compound, space group, case, expt., theory, remark, theoretical VBM–CBM gap [eV]
AgF2, P21/c, "+1% biaxial strain in the (001) plane, other dimensions held", "unstrained AgF2 (alpha-AgF2, Pbca): band gap 2.2 eV (ceramic, spectroscopic ellipsometry)", HSE06, -, 0.00
Y2Cu2Ga, Cmmm, -, -, r²SCAN, -, 0.00
MgRhCuGa, F-43m, -, -, optB88-vdW, -, 0.00
SrYNO, P4/mmm, cell parameters taken from CaYNO, -, GGA-PBEsol, -, 0.00
Ba2CaSe3, P-3m1, on the lattice of Ba2CaS3, -, LDA, -, 1.46
4Hb-TaS2, P6_3/mmc, "(11-20) biaxial strain, ε = -1.5%", -, r²SCAN, -, 0.00
B5N2P2As, I-4m2, at 2.5 GPa, -, HSE06, -, 1.08
SrPtSb-type BaPtAs, -, -, -, HSE06, -, 0.00
RbLi2Sb, R-3m, -, -, GGA-PBEsol, -, 0.54
LaPtGa3, Fmm2, -, -, HSE06, -, 0.00
B3N2P, Imm2, "+3.6% biaxial strain in (100), no Poisson relaxation", -, r2SCANh, -, 1.25
Ti3VC2Si2, Pm, -, -, HSE06, -, 0.00
MoRuNi2, Pmm2, -, -, mTASK, -, 0.00
InHgBi2As2, Pm, on the lattice of CdHgBi2As2, -, AM05, -, 0.00
Y2SeS, R3m, -, -, HSE06, -, 0.00
Ag2GeS3, Cc, "+1% biaxial strain in (010), no Poisson relaxation", "unstrained Ag2GeS3 (Cmc21): band gap 2.04 eV (powder, UV-vis diffuse reflectance)", r²SCAN, -, 0.82
Cd2STe, Pmn2_1, P = 1.5 GPa, -, B3PW91, -, 1.57
Ca2CuZn3, R-3m, -, -, TPSS, -, 0.00
PtPd2, P-3m1, -, -, PBEsol+DMFT, -, 0.00
Cs2CuAuBr6, I4/mmm, -, -, r²SCAN, doubtful: two programs disagree under PBEsol, 0.58
TaNbCS2, C2/m, -, -, BEEF-vdW, -, 0.00
ScMnRuSi2, I-4m2, -, -, HSE06, -, 0.00
cristobalite-type PNO, I2_12_12_1, [100] axis strained uniaxially by +0.8%, -, RS-DDH, -, 8.17
CsKCdO2, C2/m, -, -, LDA, -, 0.77